Simulation summary

Calculations on Ag₁₂BiIn₃ (Im-3m, #229) (-2.4% uniaxial strain along [001]) with PET-OMAD-S (machine-learned potential) yield an atomic volume of 18.2 Å³ per atom.
With DFT (r2SCAN), we obtain for GeO₈Sn₃ (Pmmm, #47) (-0.5% biaxial strain in the (010) plane) an average electron effective mass of 0.22 m₀.
With HSE06+D3, we obtain for C₁₀H₁₂O₈ (P-1, #2) (at 2 GPa) an atomic volume of 8.6 Å³ per atom. Experimentally, C10H12O8 (P-1) at ambient pressure has a volume of 9.93 Å³/atom (295 K, diffraction).
With r²SCAN+D3(BJ), we obtain for S (C2221) (remark: doubtful: it relaxed to a cell whose proportions differ from the given one's by over 8%) an atomic volume of 24.9 Å³ per atom. In the lab, S (Fddd) shows a volume of 26.15 Å³/atom (293 K, diffraction).
With DFT (PBEsol), we obtain for ClLa₂O₄Y (P4/mmm, #123) a ΔEf of -3.32 eV per atom.
Calculations on Na₄O₅Se (I4, #79) (on the lattice of Na4TeO5) with EV93 yield an average electron effective mass of 0.56 m₀.
With HSE06+BSE, we obtain for CH8N4O4Se (P-1) a lowest direct exciton binding energy of 2.442 eV, an energy of the lowest optically active exciton of 5.112 eV and a 589 nm refractive index with excitonic contributions included of 1.696.
Calculations on AsIn₆N₄P (P3m1, #156) (at 4 GPa) with hybrid DFT (HSE06) yield an atomic volume of 18.1 Å³ per atom.
With DFT (PBEsol), we obtain for CrFeMn₂ (Fm-3m, #225) (remark: doubtful) an atomic volume of 10.8 Å³ per atom.
With PET-OMAD-S (machine-learned potential), we obtain for MgPbS₄Sn₂ (P2/m, #10) an isotropic shear modulus μ (Hill approximation) of 31.50 GPa, a modulus of elasticity (Hill average) of 80.74 GPa, a νH of 0.281, a longitudinal acoustic velocity (polycrystalline average) of 4.362 km/s, an isotropic aggregate VS of 2.406 km/s and an elastic-constant Debye temperature TD of 281.6 K.
Calculations on AgEuFTe (P4/nmm, #129) with hybrid DFT (HSE06) yield a net magnetization of 1.75 Bohr magnetons per atom.
With SevenNet-l3i5+D3(BJ) (machine-learned potential), we obtain for rhombohedral GaLaO₃ (R-3c, #167) an atomic volume of 11.9 Å³ per atom. In the lab, GaLaO3 (R-3c) shows a volume of 11.91 Å³/atom (diffraction).
With PET-OMat-S (machine-learned potential), we obtain for Hf5Pt4Au (P4/mmm) (on the lattice of Ti5Pt4Au) an elastic stiffness c44 of 129.1 GPa, a νH of 0.373, a longitudinal acoustic velocity (polycrystalline average) of 4.614 km/s, an isotropic aggregate VS of 2.079 km/s and an elastic-constant Debye temperature TD of 278.2 K.
With PET-MAD-S 1.6 (machine-learned potential), we obtain for MgSn₂Te₄Zn (P2/m, #10) a bulk modulus B of 44 GPa.
With HISS, we obtain for cubic Laves phase Pt₂Pu an atomic volume of 18.7 Å³ per atom. Experiment gives Pt2Pu (Fd-3m) a volume of 18.53 Å³/atom (diffraction).
With DFT (r2SCAN), we obtain for SrTaH7 (P21/m) a theoretical density of 5.139 g/cc, an average nearest-neighbor distance ⟨dNN⟩ of 1.880 Å, a lattice constant a of 3.781 Å, a cell length b of 6.887 Å, a c of 6.872 Å and a ∠(a, c) of the conventional cell of 95.60 deg.